DFT results

Sr2MgIn7 in P-4m2 by HSE06 → density of states within about 0.4 eV of the Fermi level 0.244 states/eV per atom
Cr2GaC MAX phase in P63/mmc, Mo substituting for Ga, 1 in 8 by PBEsol → density of states within about 0.4 eV of the Fermi level 0.879 states/eV per atom, spin polarisation near the Fermi level 0.52 %, net spin moment of the cell 0.177 μB, largest spin moment on one atom 0.465 μB
ordered Cd₀.₇₅Zn₀.₂₅S in R3m, (112̄0) slab, 8.1 Å film by BEEF-vdW → ionization energy 6.29 eV
Y4RuCu3 in P4/mmm, (110) surface, 12.0 Å film by BEEF-vdW → calculated band gap 0.00 eV
MgLa₂SiO₆ in I4/m, (100) slab, 8.0 Å film by PBEsol+D3(BJ) → ionization energy 5.88 eV
Cr₄Al₅ intermetallic in I4/mmm by vdW-DF2 → net moment 0.31 μB/atom
MnFeCoPd intermetallic in P4mm, (110) slab, 7.7 Å film by PBEsol → work function 4.70 eV
ScZn₂Ga intermetallic in P4/mmm by PBEsol → density of states within about 0.4 eV of the Fermi level 0.546 states/eV per atom
Ta₅MoIr₆ intermetallic in Amm2, far pair by SevenNet-0 (machine-learned potential) → interaction energy of the pair (negative for attraction) -0.029 eV
ordered W₀.₆Mo₀.₄SSe in Cm, neutral S-site vacancy (site 1 of 5), 30-atom cell by r2SCAN+D3(BJ) → mean outward shift of the defect site's first shell of neighbours -0.019 Å, largest shift of a host atom 0.127 Å
Pt₂Ag₃ intermetallic in I4/mmm by SevenNet-l3i5 (machine-learned potential) → energy of formation 0.06 eV/atom
Sr2GeAsSb in P-1 by PBEsol (remark: doubtful: it relaxed to a cell whose proportions differ from the given one's by over 8%) → lowest optical phonon at the zone centre (negative if imaginary) 28.92 cm⁻¹
SrTl₂AsP in P1 by LDA (remark: doubtful: it includes the strain energy of another functional's geometry) → energy of mixing from SrTl2As2 and SrTl2P2 in the R-3m structure 1.646 meV/atom
Mn₂NiPtS₄O₁₆ in C2/m by PBEsol → density 4.319 g/cm³, mean distance to the nearest neighbour 1.598 Å, lattice constant a 15.41 Å, lattice constant b 5.094 Å, lattice constant c 8.821 Å, β of the conventional cell 123.9 °
lithium magnesium bismuth arsenide Li₂Mg₂BiAs in P4̄m2 by PBEsol → volume 22.4 Å³/atom
FeNi₂ intermetallic in P3̄m1, neutral Fe-site vacancy, 27-atom cell, Fe-rich by r2SCAN+rVV10 (remark: doubtful: it includes the strain energy of another functional's geometry) → defect formation energy 1.71 eV
iridium nickel silicide IrNiSi in F4̄3m, (110) slab, 15.4 Å film by BLYP (remark: doubtful: it includes the strain energy of another functional's geometry) → surface energy 1.38 J/m2
ordered In₀.₂₅Al₀.₇₅BAs₂ in Cm, neutral As-site vacancy (site 1 of 8), 48-atom cell by PBEsol → density of states within about 0.4 eV of the Fermi level 0.126 states/eV per atom
hafnium vanadium oxide HfVO₄ in C2/m, (100) slab, 6.0 Å film by TASK → largest spin moment on one atom 1.106 μB
K2H2AlOF5 in Cmcm by HSE06 → lattice constant a 9.663 Å, lattice constant b 8.030 Å, lattice constant c 7.503 Å; vs expt.: a = 9.2, b = 8.119, c = 7.486 Å (diffraction, on the paper's own axes)
ordered Hg₀.₈Zn₀.₂Se₀.₄Te₀.₆ in R3m, (112̄0) slab, 6.6 Å film by HISS → calculated smallest direct gap 1.799 eV
Pt7Cu in Fm-3m, Pd substituting for Cu, 1 in 4 by PBEsol (remark: doubtful) → substitution energy 0.54 eV
β′-Mg₉Si₅ by optPBE-vdW (remark: doubtful: it includes the strain energy of another functional's geometry) → energy of formation -0.14 eV/atom
Ni₂Al₅ intermetallic, (001) surface slab, about 10 Å thick, with In for the outermost Al by LDA → work function 4.73 eV